Computed values

## intermetallic Pt$_{3}$Cu$_{2}$ (No. 166)
hybrid DFT (HSE06) results
density of states within about 0.2 eV of the Fermi energy: 0.491 states/eV per atom

## rhombohedral BiFeO$_{3}$
DFT (r2SCAN) results
largest local magnetic moment (spin contribution): 3.747 μB
expt.: ordered moment 3.9 μB (for Fe, give or take 0.2, including the spin that spreads onto neighbouring oxygen, at 5 K, by inelastic neutron scattering, on a single crystal)